Simulation summary

[r2SCAN] cubic Ti8CN7 (#225): αV/3 at 300 K = 7.2 10⁻⁶/K, mean coefficient of linear thermal expansion from 300 to 1000 K = 8.8 10⁻⁶/K, mean linear CTE at 300 K (full QHA) = 7.5 10⁻⁶/K, electronic contribution to the CTE = 0.1 10⁻⁶/K, mean Gruneisen coefficient γ(300 K) = 1.90, thermal pressure coefficient at 300 K = 6.2 MPa/K
[r2SCAN] L12-ordered IrMn3: αV/3 at 300 K = 11.1 10⁻⁶/K, mean coefficient of linear thermal expansion from 300 to 1000 K = 11.6 10⁻⁶/K, mean linear CTE at 300 K (full QHA) = 11.7 10⁻⁶/K, mean Gruneisen coefficient γ(300 K) = 1.63, thermal pressure coefficient at 300 K = 4.6 MPa/K, zero-point volume expansion = 0.45 % of volume
[r2SCAN] eta-Co3Mo3C: αV/3 at 300 K = 8.9 10⁻⁶/K, mean coefficient of linear thermal expansion from 300 to 1000 K = 9.7 10⁻⁶/K, mean linear CTE at 300 K (full QHA) = 9.4 10⁻⁶/K, electronic contribution to the CTE = 0.1 10⁻⁶/K, mean Gruneisen coefficient γ(300 K) = 2.14, thermal pressure coefficient at 300 K = 6.6 MPa/K
[r2SCAN] Au (Fm-3m): αV/3 at 300 K = 18.8 10⁻⁶/K, mean linear CTE at 300 K (full QHA) = 23.0 10⁻⁶/K, mean Gruneisen coefficient γ(300 K) = 3.64, thermal pressure coefficient at 300 K = 8.5 MPa/K, zero-point volume expansion = 0.32 % of volume, equilibrium volume at 300 K = 17.84 Å^3/atom [observed: linear thermal expansion coefficient = 14.2 10⁻⁶/K (298 K, CRC Handbook value), Grüneisen parameter = 2.95 (fcc, 298 K), volume = 16.96 Å³/atom (diffraction)]